Simulation summary

PW91 gives Sc2S2Se (I-4m2) a computed band gap of 0.49 eV.

PET-OMat-S (machine-learned potential) gives YCo3B2 (P6/mmm) (+2% (0001) biaxial strain) an atomic volume of 11.0 Å³/atom. When unstrained YCo3B2 (P6/mmm) is measured, the volume is 11.01 Å³/atom (diffraction).

DFT (PBE) gives Ag2CuGe (P3m1) (at 5 GPa) (remark: doubtful) a mean Fermi velocity ⟨vF⟩ of 9.070 10⁵ m/s.

DFT (PBEsol) gives CoNi3Ge2Si2 (Pmm2) (-1.2% strain applied along the [010] axis) an atomic volume of 11.9 Å³/atom.